Calculated properties

InGa3Sb4 (Cm) was studied in OFR2, where its theoretical bandgap energy equals 0.00 eV. In experiments on Ga0.75In0.25Sb (alloy, F-43m), the band gap is 0.5 eV (polycrystal, 300 K, electrical and optical).
antiperovskite InCo3N was studied in LDA, where its average DOS within approximately ±0.4 eV of the Fermi level equals 0.951 states/eV per atom, its DOS spin polarization near E_F equals -20.86 % and its maximum spin magnetic moment on a single atom equals 0.675 μB.
Within PET-OMAD-S+D3(BJ) (machine-learned potential), AlSCl (P3m1, no. 156) (+1% uniaxial strain along [1-100]) is found to have a strain energy E_s of 0.532 meV/atom and a uniaxial normal stress (compression negative) of 0.791 GPa.
Within GGA-PBEsol, NiB (Cmcm) (+1.5% shear strain between [010] and [100]) is found to have a lowest optical-branch frequency at the BZ center (negative for an imaginary mode) of 207.7 1/cm.
Within WC, Cu3SbS4 (P-43m) is found to have an average DOS within approximately ±0.4 eV of the Fermi level of 0.384 states/eV per atom.
Within HSE, NbAlBa2O6 (Fm-3m, no. 225) is found to have a theoretical bandgap energy of 4.46 eV.
HfGeO4 (I4_1/amd, no. 141) was studied in r²SCAN+D3(BJ), where its volume equals 11.5 A^3/atom. When HfGeO4 (I41/a) is measured, the volume is 10.34 Å³/atom (diffraction).
Au2WNb (Pmmm, no. 47) was studied in OFR2, where its volume equals 16.5 A^3/atom.